First-principles data

formula  symmetry  theory  remark  mean atomic volume [Å^3/atom]  expt.
cubic rubidium sulphide  -  PBE0  -  39.2  volume 37.31 Å³/atom (diffraction)
TlTiO(PO4)  Pna21  r2SCAN+D3  D3 may have made this false  13.8  volume 13.72 Å³/atom (293 K, diffraction)
beta-sodium ferrite  -  DFT (PBE)  -  13.8  volume 13.60 Å³/atom (diffraction)
UO  Fm-3m  vdW-DF-cx  -  13.9  volume 14.89 Å³/atom (diffraction)
CeCoIn<sub>5</sub>  P4/mmm, no. 123  optB86b-vdW  -  22.6  volume 22.80 Å³/atom (diffraction)
CsCu2I3  Cmcm  BEEF-vdW  -  39.8  volume 35.30 Å³/atom (diffraction)
delta-AsNaSe<sub>2</sub>  -  OFR2  -  25.5  volume 26.13 Å³/atom (diffraction)
monoclinic hafnia  P2<sub>1</sub>/c, no. 14  vdW-DF3-opt2  -  11.5  volume 11.53 Å³/atom (diffraction)